DFT results

[HSE06] BaNa₂GeSSe₃ (P1, #1): energy relative to the Cm ordering = -0.007 meV atom⁻¹
[HSE03] MoCo₄Al₅ (P4/mmm, #123), -2.4% biaxial strain in the (001) plane: calculated bandgap = 0.00 eV
[PBEsol] Zn6STe5 (C2/m): average DOS within approximately ±0.4 eV of the Fermi level = 0.306 states/eV per atom
[PBEsol] Hf₃Au₅ (P4/mmm, #123): optical reflectivity at a wavelength of 589 nm = 47.31 %, n(589 nm) = 3.389, 589 nm extinction coefficient = 2.543, n(193 nm) = 1.689, 193 nm extinction coefficient = 2.480
[r2SCAN] AlB2-type CrB₂, +1.5% biaxial strain in the (0001) plane: average DOS within approximately ±0.2 eV of the Fermi level = 0.358 states/eV per atom, average electron speed at the Fermi level = 3.612 10⁵ m/s, spin polarization near the Fermi level = 61.69 %, highest spin moment of any atom = 2.212 μB [measured: unstrained CrB2 (hexagonal C32 (AlB2-type), P6/mmm): ordered moment 0.5 μB (single crystal, for Cr, neutron scattering)]
[LDA] NbW₃S₅Te₃ (P3m1, #156), +3% biaxial strain in the (0001) plane, other dimensions held: average DOS within approximately ±0.4 eV of the Fermi level = 0.261 states/eV per atom
[PET-MAD-S 1.6+D3(BJ) (machine-learned potential)] CsMg₂Cd₂As₃ (P4̄m2, #115): shear modulus (VRH average) = 22.00 GPa, isotropic Young's modulus in the Voigt–Reuss–Hill (VRH) scheme = 53.82 GPa, elastic tensor component C11 = 81.51 GPa, elastic tensor component C12 = 14.84 GPa, elastic tensor component C13 = 15.39 GPa, elastic tensor component C33 = 46.76 GPa
[SevenNet-0 (machine-learned potential)] ZrPt₂Ga (P4₂/mmc, #131): lowest optical phonon frequency at Γ (imaginary shown as negative) = -41.84 1/cm